Simulation summary

PET-OMAD-S (machine-learned potential) predicts that hexagonal PtBaSe in P63/mmc has a volume of 24.9 Å³/atom. PBEsol+D4 predicts that tetragonal B2NP in P-4m2 has a transverse wave speed cT in a polycrystalline solid of 8.098 km s⁻¹ and a Debye characteristic temperature from elastic data of 1303 K. DFT-r2SCAN predicts that AlB2N2P in I-4m2 (-3% uniaxial strain along [110]) has a strain energy of 8.394 meV per atom and a uniaxial normal stress (compression negative) of -9.409 GPa. PET-OMat-S (machine-learned potential) predicts that rhombohedral BiRbTe2 in R-3m has a lowest Γ-point phonon frequency excluding acoustic modes (imaginary reported as negative) of 50.92 cm-1. DFT-PBEsol gives monoclinic Bi2HgCdAs2 in Pm an electronic density of states near the Fermi level (within about 0.2 eV) of 0.386 states/eV per atom, a polycrystalline shear modulus in the Voigt-Reuss-Hill approximation of 17.12 GPa, an aggregate Young's modulus Y (VRH) of 45.25 GPa, an isotropic Poisson ratio (VRH) of 0.322, a longitudinal sound velocity vl (polycrystalline) of 2.629 km s⁻¹ and a transverse wave speed cT in a polycrystalline solid of 1.348 km s⁻¹. DFT-PBEsol predicts that AgInSiS4 in I-4 (remark: without LO-TO splitting) has a top zone-centre optical mode of 501 cm-1. Experimentally, unstrained SiC (3C (zinc blende), F-43m) has a highest zone-centre phonon of 797.5 cm⁻¹ (292 K, FTIR reflectance). DFT-r2SCAN predicts that 8H-silicon carbide in P63mc (+1.5% uniaxial strain parallel to [1-100]) (remark: without LO-TO splitting) has a top zone-centre optical mode of 959 cm-1. DFT-PBEsol predicts that rhombohedral AgLi3Cl4 in R3m (-1% (0001) biaxial strain) has a volume of 21.2 Å³/atom. DFT-r2SCAN gives Al3In2NAs4 in Imm2 a largest normal-mode wavenumber at the simulation cell's Brillouin-zone center of 499.2 cm-1 and an In5NAs4–Al5NAs4 mixing energy (Imm2 endmembers as reference) of 58.58 meV per atom. DFT (LDA) predicts that PbTe2 in I4/mcm (+6.75% shear strain between [110] and [001]) (remark: without LO-TO splitting) has a top zone-centre optical mode of 165 cm-1. DFT-r2SCAN predicts that tetragonal Zn3PdRh2 in P4/mmm (at 4 gigapascals) (remark: without LO-TO splitting) has a top zone-centre optical mode of 236 cm-1. OFR2 predicts that tetragonal In2AuPd5 in I4/mmm (remark: doubtful: the average over energy may be far from the value at the Fermi level itself, and can even change the other way) has an electronic density of states near the Fermi level (within about 0.2 eV) of 0.528 states/eV per atom.